optB88-vdW run on Au1 In2 Sn2 in I4/mmm, no. 139 finished: E_f = 0.0 eV atom⁻¹
SCAN run on indium(III) arsenide in P4/mmm, no. 123 finished: average volume per atom = 23 Å³/atom [observed: InAs (F-43m): volume 27.79 Å³/atom (diffraction)]
PET-OMAD-S (machine-learned potential) run on B1 Ga1 P2 in R3m, no. 160, under biaxial strain of +2% in the (0001) plane finished: average volume per atom = 16 Å³/atom
GLLB-SC run on HfZrO4 in Pc, at 12 GPa (remark: doubtful) finished: conduction-band effective mass = 1.96 m_0
PBEsol run on cesium tetrabromozincate in Pnma, no. 62, ε = +1.5% along [010], all other strain components zero finished: calculated direct band gap = 3.989 eV
r²SCAN run on Ag2 La2 O10 Si3 in I4/mmm, no. 139 finished: density = 6.516 g/cc, average nearest-neighbor distance = 1.910 angstrom, a-axis length = 3.514 angstrom, unit cell dimension c = 30.46 angstrom, mean distance d_avg of the 5 nearest atoms from the Ag site = 2.532 angstrom
PBE run on R-niobium(V) oxide in C2/m, no. 12, under biaxial strain of -2% in the (001) plane (remark: doubtful: the pseudopotential, basis or grid may have caused an error) finished: a-axis length = 12.64 angstrom, b-axis lattice constant = 3.758 angstrom, unit cell dimension c = 4.112 angstrom, density = 4.519 g/cc, average nearest-neighbor distance = 1.830 angstrom, shortest bond length from Nb to its first coordination sphere = 1.746 angstrom [observed: unstrained Nb2O5 (phase not stated): density 4.5 g/cm³]
GFN1-xTB (tight binding) run on IrCo3Si4 in R3 finished: average volume per atom = 12 Å³/atom